cadmium stannate in Fddd, no. 70 / DFT (r2SCAN) / atomic volume: 14.6 Å³/atom; vs observed: Cd2SnO4 (Pbam): volume 12.51 Å³/atom (diffraction)
Sn2Ge3Se5 in Immm, -3% biaxial strain in the (001) plane / PET-MAD-S 1.6 (machine-learned potential) / atomic volume: 23.5 Å³/atom
Ag$_2$HfS$_2$Se in C2/m, no. 12 / DFT (PBEsol) / atomic volume: 21.7 Å³/atom
RuPtNi$_4$Si$_6$ in Pmm2, no. 25 / optB88-vdW / atomic volume: 12.7 Å³/atom
C$_8$H$_5$FN$_2$O$_6$ in P$\bar{1}$, no. 2 / rVV10 / atomic volume: 10.4 Å³/atom
In$_3$BNAs$_3$ in R3m, no. 160 / DFT (r2SCAN) / atomic volume: 23.0 Å³/atom
double perovskite MgLa$_2$GeO$_6$ / hybrid DFT (HSE06) / atomic volume: 11.7 Å³/atom
NiPt$_2$Cu$_3$ in Pmmm, no. 47 / SevenNet-l3i5 (machine-learned potential) / atomic volume: 13.0 Å³/atom
Cd4SSe2Te in R3m / hybrid DFT (HSE06) / atomic volume: 23.5 Å³/atom
LaMoN$_2$ in R$\bar{3}$m, no. 166 / DFT (PBEsol) / atomic volume: 12.6 Å³/atom
D019 Ti3In in P63/mmc, +0.5% uniaxial strain along [1-100] / DFT (r2SCAN) / atomic volume: 18.0 Å³/atom
HfVSb in I4/mmm, no. 139 / rSCAN / atomic volume: 19.1 Å³/atom